Computed values

We ran DFT (PBEsol) on HfSi3O8 (space group C2) and found that its electron effective mass is 0.61 electron masses. We ran DFT (PBEsol) on A7 Sb (+2% biaxial (0001) strain at constant perpendicular cell length) and found that its mean distance to the nearest neighbour is 2.958 Å, its shortest distance from Sb to its first shell of neighbours is 2.958 Å and its longest distance from Sb to its first shell of neighbours is 3.350 Å. We ran DFT (PBE) on InAgSi2O6 (space group I-42m, tetragonal) (external pressure of 12 GPa) and found that its lattice constant a is 4.999 Å, its lattice constant c is 7.262 Å, its density is 6.860 g/cm³, its mean distance to the nearest neighbour is 1.907 Å, its shortest distance from Si to its first shell of neighbours is 1.815 Å and its longest distance from Si to its first shell of neighbours is 1.816 Å. We ran DFT (LDA) on Cs2TlNiF6 (space group Fm-3m, cubic) and found that its lowest optical phonon at the zone centre (negative if imaginary) is 74.55 cm⁻¹. We ran DFT (PBE) on ordered SnS0.25Se0.25Te0.5 (space group P2/m, monoclinic) ((001) biaxial strain, ε = +1.5%) and found that its volume is 30 Å³ per atom. We ran DFT (LDA) on MgCu6O7 (space group C2/m) (remark: doubtful) and found that its formation energy is -1.0 eV per atom. When Cd4SSe2Te (space group P3m1) (+0.75% biaxial strain in the (0001) plane) is calculated with DFT (PBE) (remark: doubtful: the gap is so narrow that the bands may be crossed or inverted), the calculated band gap is 0.1 eV. We ran DFT (PBEsol) on PdCuSnBi (space group P3m1, trigonal) and found that its density of states within about 0.2 eV of the Fermi level is 0.382 states/eV per atom and its mean Fermi velocity is 9.506 10⁵ m/s. When ZnNiCd2F8 (space group Immm) is calculated with PET-OMat-S (machine-learned potential) (remark: without LO-TO splitting), the highest zone-center phonon is 469 cm⁻¹. We ran DFT (PBEsol) on GaAlO3 (space group Cm) and found that its volume is 10 Å³ per atom. We ran PBE+SOC on ordered Cd0.5Zn0.5Se (space group P3m1, trigonal) (uniaxial strain ε = -1% along [1-100]) and found that its calculated band gap is 0.8 eV. In the lab, unstrained Cd0.5Zn0.5Se (alloy, F-43m) shows a band gap of 2.1 eV (experimental value quoted from Adachi's 2009 compilation). When CdPbS2 (space group P4/mmm, tetragonal) (cell parameters taken from MgPbS2) is calculated with WC, the density of states within about 0.2 eV of the Fermi level is 0.134 states/eV per atom. We ran GFN1-xTB (tight binding) on ordered Si0.5Ge0.3Sn0.2 (space group R3m, rhombohedral) and found that its volume is 24 Å³ per atom. When LaCo2Ge2 (space group I4/mmm) is calculated with PET-OMat-S (machine-learned potential), the volume is 17 Å³ per atom. We ran GW (G₀W₀@LDA) on BaMg2Bi2 (space group P-3m1, trigonal) and found that its calculated smallest direct gap is 1.216 eV. We ran GFN1-xTB (tight binding) on moissanite-6H (SiC) ((0001) biaxial strain, ε = +3%) and found that its electron effective mass is 0.62 electron masses. When unstrained SiC (6H, P63mc) is measured, the electron mass is 0.61 m_e.